Task: estimate the rev-vdW-DF2 result for AlTe<sub>3</sub> (Cmcm, orthorhombic).
Answer: average volume per atom 30.6 Å3/atom

Q: What does PET-OMAD-S (machine-learned potential) give for Hg5BeSe5Te (Pmm2)?
A: The average volume per atom is 27.5 Å3/atom.

Q: What does PET-OMat-S (machine-learned potential) give for TiCo6Ge6 (P6/mmm)?
A: The average volume per atom is 13.0 Å3/atom.

Q: What does PET-OMAD-S (machine-learned potential) give for TlAgRb<sub>2</sub>F<sub>6</sub> (C2/m, monoclinic) (under uniaxial strain of +1% in the [100] direction)?
A: The average volume per atom is 18.0 Å3/atom.

Measurements on Zr2Si (I4/mcm) find a volume of 19.39 Å³/atom (diffraction).
Q: What does PET-MAD-S 1.6 (machine-learned potential) give for Zr<sub>2</sub>Si (Pnma, orthorhombic)?
A: The average volume per atom is 19.9 Å3/atom.

Task: estimate the PBEsol result for ordered Mg<sub>0.25</sub>Zn<sub>0.75</sub>Te (P-43m, cubic).
Answer: average volume per atom 29.2 Å3/atom

Task: estimate the PBEsol result for WHg<sub>3</sub>N<sub>4</sub> (I-42m, tetragonal) (under uniaxial strain of +2% in the [001] direction).
Answer: average volume per atom 15.8 Å3/atom

Task: estimate the PET-OMat-S (machine-learned potential) result for Ni<sub>3</sub>IrGe<sub>2</sub>Si<sub>2</sub> (Pm, monoclinic).
Answer: average volume per atom 13.6 Å3/atom

In the lab, unstrained C4H9N5 (C2/c) shows a volume of 8.69 Å³/atom (150 K, diffraction).
Q: What does rVV10 give for C<sub>4</sub>H<sub>9</sub>N<sub>5</sub> (C2/c, monoclinic) ((001) in-plane biaxial strain of -0.5%)?
A: The average volume per atom is 8.5 Å3/atom.

Task: estimate the r2SCAN result for Ni2Ge (P63/mmc).
Answer: average volume per atom 11.5 Å3/atom

Task: estimate the HSE06 result for Ru<sub>4</sub>ZrMg<sub>2</sub>Ge (P4/mmm, tetragonal).
Answer: average volume per atom 14.8 Å3/atom

Q: What does rVV10 give for TaPtSSe3 (P3m1)?
A: The average volume per atom is 22.4 Å3/atom.

Task: estimate the PBEsol result for Ag<sub>4</sub>TeO<sub>4</sub>S (P2<sub>1</sub>3, cubic).
Answer: average volume per atom 16.1 Å3/atom

Q: What does PBEsol give for Pd<sub>3</sub>PtP (C2/m, monoclinic) ((001) in-plane biaxial strain of -1%)?
A: The average volume per atom is 14.7 Å3/atom.

Q: What does PET-OMat-S (machine-learned potential) give for NiMn<sub>6</sub>Fe<sub>2</sub>Sc<sub>3</sub> (R-3m, rhombohedral)?
A: The average volume per atom is 13.7 Å3/atom.

Q: What does HSE06 give for InBa<sub>2</sub>O<sub>4</sub> (I4/mmm, tetragonal)?
A: The average volume per atom is 16.8 Å3/atom.

Task: estimate the MACE-MPA-0 (machine-learned potential) result for Al<sub>6</sub>NiTi (C2/m, monoclinic) (10 GPa) (remark: doubtful: it relaxed to a cell whose proportions differ from the given one's by over 8%).
Answer: average volume per atom 13.9 Å3/atom

Task: estimate the OFR2 result for AlPdMg<sub>2</sub> (P6<sub>3</sub>/mmc, hexagonal).
Answer: average volume per atom 17.7 Å3/atom

Q: What does SevenNet-0 (machine-learned potential) give for NiCo<sub>3</sub>Zr<sub>4</sub>Si<sub>4</sub> (I-42m, tetragonal) ((001) in-plane biaxial strain of +1.5%)?
A: The average volume per atom is 16.8 Å3/atom.

Q: What does PBEsol give for Ag<sub>2</sub>SrSeTe (P3m1, trigonal) ((10-10) in-plane biaxial strain of +1.5%)?
A: The average volume per atom is 26.2 Å3/atom.

Q: What does PBEsol give for Ti4Al2CN (P-31m) (at 5 GPa)?
A: The average volume per atom is 12.8 Å3/atom.

Task: estimate the r2SCAN result for ordered Mg<sub>0.5</sub>Cd<sub>0.25</sub>Zn<sub>0.25</sub>S (Cm, monoclinic) (3 GPa).
Answer: average volume per atom 21.5 Å3/atom

Experiment gives AuCl3 (P21/c) at ambient pressure a volume of 26.81 Å³/atom (diffraction).
Q: What does rev-vdW-DF2 give for AuCl3 (P21/c) (at 2 GPa)?
A: The average volume per atom is 23.2 Å3/atom.

Task: estimate the r2SCAN result for BiPb<sub>2</sub>I (R-3m, rhombohedral).
Answer: average volume per atom 37.7 Å3/atom